First-principles data

- Ba2LaTaO6 [R-3], -1.5% uniaxial strain along [0001]: PET-OMAD-S (machine-learned potential) volume 16.0 Å³ per atom
- RuNiAl2 [P4/mmm], +1.6% uniaxial strain along [001]: PBE (remark: without LO-TO splitting) top optical phonon 356 cm⁻¹
- SnPbSi4Ge6 [Pm], -1.5% biaxial strain in the (010) plane: optB88-vdW volume 24.9 Å³ per atom
- TaMoSe4 [P-6m2], +3% biaxial strain in the (0001) plane, other dimensions held: revPBE density of states within about 0.2 eV of the Fermi level 0.434 states/eV per atom
- Co3NiCu [R3m], -0.8% uniaxial strain along [0001]: PBEsol (remark: doubtful) mean transverse strain 0.179 %
- Cd2NiWO6 [R-3]: PBE+U energy of formation -1.70 eV per atom
- Y6InAlN8 [C2/m], +0.75% uniaxial strain along [100]: r²SCAN computed smallest direct gap 1.237 eV
- BaTi2HfO6 [P4/mmm]: PBE elastic constant C33 338.6 GPa, elastic constant C44 35.74 GPa, Poisson's ratio (Hill average) 0.346, longitudinal speed of sound in a polycrystal 6.020 km/s, transverse speed of sound in a polycrystal 2.917 km/s, elastic Debye temperature 425.4 K
- MnVO2S2 [Pm]: PBEsol energy of formation -1.29 eV per atom
- AlGaNP [Pm], +1.5% shear strain between [001] and [100]: PET-OMat-S (machine-learned potential) lowest optical phonon at the zone centre (negative if imaginary) 58.14 cm⁻¹
- Y2Ni3SbCl [R3m]: PBE (remark: doubtful) lattice constant c 14.97 Å
- SiWO5 [I4mm]: PBE volume 15.1 Å³ per atom
- B4N3Sb [P-6m2]: PBE+D3(BJ) energy of formation 1.19 eV per atom
- Ga3AlO6 [Cm], -1% uniaxial strain along [010]: PBEsol longest distance from Al to its first shell of neighbours 1.811 Å, mean transverse strain 0.287 %
- Zn2SnGeO6 [R3]: revPBE+D3(BJ) mean electron mass 0.20 electron masses
- cubic lanthanum orthoferrite, at 6 GPa: LAK (remark: doubtful) largest spin moment on one atom 4.063 μB [lab value: LaFeO3 (orthorhombic perovskite, Pnma) at ambient pressure: ordered moment 4.6 μB (for Fe)]
- MoReS2Se2 [P-6m2], +1.5% uniaxial strain along [11-20]: rev-vdW-DF2 density of states within about 0.2 eV of the Fermi level 0.427 states/eV per atom
- BaNi2As2 [C2/m], -1% biaxial strain in the (001) plane: CHGNet 0.3.0 (machine-learned potential) energy relative to the unstrained cell 0.890 meV/atom, mean in-plane stress, positive in tension -0.705 GPa
- Pt2GeSi [Pmc21], -0.75% biaxial strain in the (001) plane: MACE-MPA-0 (machine-learned potential) energy relative to the unstrained cell 1.233 meV/atom, mean in-plane stress, positive in tension -1.659 GPa
- Ta4WVC6 [P3m1]: PBE density of states within about 0.4 eV of the Fermi level 0.380 states/eV per atom
- CuGaSeTe [P4/mmm]: MACE-MPA-0 (machine-learned potential) shear modulus (Hill average) 26.85 GPa, Young's modulus (Hill average) 69.38 GPa, elastic constant C11 97.85 GPa, elastic constant C12 57.26 GPa, elastic constant C13 30.27 GPa, elastic constant C33 79.77 GPa
- La2RuVO6 [P4/mmm]: rSCAN (remark: doubtful: it includes the strain energy of another functional's geometry) energy of formation -2.79 eV per atom
- LaGaGe [I41md]: SevenNet-l3i5 (machine-learned potential) energy of formation -0.76 eV per atom
- ZrTi6PtSi8 [Pm], +0.75% uniaxial strain along [001]: r²SCAN volume 15.2 Å³ per atom
- NiAu [P-6m2]: PBEsol density of states within about 0.2 eV of the Fermi level 1.367 states/eV per atom, mean Fermi velocity 2.494 10⁵ m/s, spin polarisation near the Fermi level -64.37 %, largest spin moment on one atom 0.368 μB
- B2 cobalt monoaluminide: AM05 density of states within about 0.2 eV of the Fermi level 0.425 states/eV per atom, mean Fermi velocity 3.283 10⁵ m/s
- CdZnS2 [P-4m2], +2% uniaxial strain along [110]: HSE06 computed band gap 2.32 eV
- B1 indium(III) nitride: PBE shear modulus (Hill average) 95.23 GPa, Young's modulus (Hill average) 238.2 GPa, elastic constant C11 251.9 GPa, elastic constant C12 113.2 GPa, elastic constant C44 117.8 GPa, Poisson's ratio (Hill average) 0.251
- YAgO2 [P63/mmc]: MACE-MPA-0 (machine-learned potential) energy of formation -2.40 eV per atom
- InGa3Al2N6 [Cm], +3% biaxial strain in the (010) plane, other dimensions held: PBEsol mean distance to the nearest neighbour 1.965 Å, shortest distance from Ga to its first shell of neighbours 1.953 Å, longest distance from Ga to its first shell of neighbours 2.042 Å
- NbW2MoSi8 [Cmmm]: PET-OMat-S (machine-learned potential) volume 13.9 Å³ per atom
- SrZrO3 [P4mm]: revPBE (remark: doubtful: it includes the strain energy of another functional's geometry) energy of formation -3.09 eV per atom [lab value: SrZrO3 (Pnma): formation enthalpy -1767.3 kJ/mol, or -3.6634 eV/atom (298 K)]